Computed values

Calculations on ordered In0.5Ga0.5N [#166] with PBEsol on HSE06 bands with spin–orbit coupling yield a mean mobility of electrons over crystal directions at 300 K of 589.7 cm² V⁻¹ s⁻¹, an electron mobility perpendicular to the c axis at 300 K of 586.7 cm² V⁻¹ s⁻¹, a c-axis electron mobility μ_n (300 K) of 595.5 cm² V⁻¹ s⁻¹, a directionally averaged hole mobility at 300 K of 77.13 cm² V⁻¹ s⁻¹, a hole mobility perpendicular to the c axis at 300 K of 59.67 cm² V⁻¹ s⁻¹ and a hole mobility along the c axis at 300 K of 112.0 cm² V⁻¹ s⁻¹.

Calculations on NiAl [#123] (with the lattice vectors of NiZn) with PBEsol yield a mean NN distance of 2.483 Å and an average Al-site bond length (12 nearest neighbors) of 2.545 Å.

Calculations on hcp Sc with PET-MAD-S 1.6 (machine-learned potential) yield an elastic stiffness constant C44 of 34.93 GPa, a ν_H of 0.208, a polycrystalline longitudinal sound velocity of 5.648 km/s, a polycrystalline shear wave velocity of 3.430 km/s and an elastic Debye temperature θ_D of 384.7 K. Experimentally, Sc (P63/mmc) has a C44 of 27.2 GPa (α, close-packed hexagonal, single crystal, 300 K), a Poisson's ratio of 0.279 (polycrystal, 295 K), a longitudinal speed of sound of 5.57 km/s, a transverse speed of sound of 3.07 km/s and a Debye temperature of 345.3 K (α, hcp, at 0 K).

With PBEsol, we obtain for ZnSiN2 [#160] ((11-20)-plane biaxial strain: +1.5%) a polycrystalline longitudinal sound velocity of 7.803 km/s, a polycrystalline shear wave velocity of 4.408 km/s and an elastic Debye temperature θ_D of 663.5 K.